{"formula": "TiLi", "sg": "P4/nmm", "xc": "WC", "remark": "doubtful", "average DOS within approximately ±0.2 eV of the Fermi level [states/eV per atom]": 0.888, "average Fermi velocity [10⁵ m/s]": 2.595}
{"formula": "CsMgCuSe2", "sg": "Cmme", "xc": "HSE06 hybrid DFT", "computed band gap [eV]": 3.3}
{"formula": "cubic FeOSc₃", "sg": "Pm3̄m, no. 221", "case": "-1.5% equibiaxial strain in (111), other strain components zero", "xc": "DFT (PBEsol)", "average DOS within approximately ±0.2 eV of the Fermi level [states/eV per atom]": 1.078, "spin polarization around the Fermi energy [%]": 19.54, "largest on-site spin moment [μB]": 2.066, "strain energy [meV/atom]": 5.618, "⟨σ∥⟩ (tension positive) [GPa]": -4.076}
{"formula": "monoclinic CaCdF₂H₂O₂", "sg": "Pm, no. 6", "xc": "r2SCAN meta-GGA", "me* [m₀]": 0.49}
{"formula": "orthorhombic O₅Ta₂", "sg": "Cmmm, no. 65", "case": "applied [100]–[010] shear of +2.4%", "xc": "TASK", "computed minimum vertical band gap [eV]": 3.890, "lab value": "unstrained O5Ta2 (Amm2): band gap = 4.0 eV (powder, diffuse reflectance)"}
{"formula": "MgZnGe2As4", "sg": "I-4", "xc": "HSE12s", "computed band gap [eV]": 1.2}
{"formula": "A15 Nb₃Si", "case": "uniaxially strained by +0.5% along [110]", "xc": "DFT (PBEsol)", "cell volume per atom [Å^3/atom]": 16, "lab value": "unstrained Nb3Si (Pm-3m): volume = 18.79 Å³/atom (diffraction)"}
{"formula": "rhombohedral MgO₂Tl₂", "sg": "R3̄m, no. 166", "xc": "HSE06+D3(BJ)", "ΔEf [eV per atom]": -1.4}
{"formula": "rhombohedral Bi₂CaO₆Sn", "sg": "R3, no. 146", "case": "uniaxial ε_[112̄0] = +1%, ε⊥ = 0", "xc": "r2SCAN meta-GGA", "total (electronic + ionic) dielectric constant": 33}
{"formula": "cubic AsB", "case": "uniaxially strained by +3% along [001]", "xc": "HSE06 hybrid DFT", "computed minimum vertical band gap [eV]": 3.901, "strain energy [meV/atom]": 10.19, "σ (uniaxial, tension positive) [GPa]": 8.073, "lab value": "unstrained AsB (zinc blende, F-43m): smallest direct gap = 4.12 eV (300 K, spectroscopic ellipsometry)"}
{"formula": "tetragonal Sc₃Zn", "sg": "I4/mmm, no. 139", "xc": "r2SCAN meta-GGA", "cell volume per atom [Å^3/atom]": 21}
{"formula": "monoclinic La₃S₃Sc₂Se₃Y", "sg": "Cm, no. 8", "xc": "r2SCAN meta-GGA", "D_calc [g cm⁻³]": 5.484, "average nearest-neighbor distance [Å]": 2.742, "a [Å]": 6.925, "b lattice parameter [Å]": 11.99, "c-axis lattice parameter [Å]": 7.156, "conventional-cell β [deg]": 108.8}
{"formula": "orthorhombic B₂CuTi₂", "sg": "Cmmm, no. 65", "xc": "r2SCAN meta-GGA", "ρ(300 K) [μΩ·cm]": 17}
{"formula": "tetragonal BiIn₂Pt₄SbTi₄", "sg": "I4̄, no. 82", "case": "uniaxially strained by +4.5% along [110]", "xc": "r²SCAN+D3(BJ)-ATM", "cell volume per atom [Å^3/atom]": 20}
{"formula": "tetragonal B₂CLuNi₂", "sg": "I4/mmm, no. 139", "case": "uniaxially strained by +1% along [001]", "xc": "r2SCAN meta-GGA", "ρ0λ along c [10⁻¹⁶ Ω m²]": 9.341, "strain energy [meV/atom]": 0.844, "σ (uniaxial, tension positive) [GPa]": 2.851}
{"formula": "In3AlPAs3", "sg": "R3m", "case": "-1.5% uniaxial strain along [1-100]", "xc": "HSE06 hybrid DFT", "computed minimum vertical band gap [eV]": 1.006, "strain energy [meV/atom]": 1.703, "σ (uniaxial, tension positive) [GPa]": -1.372}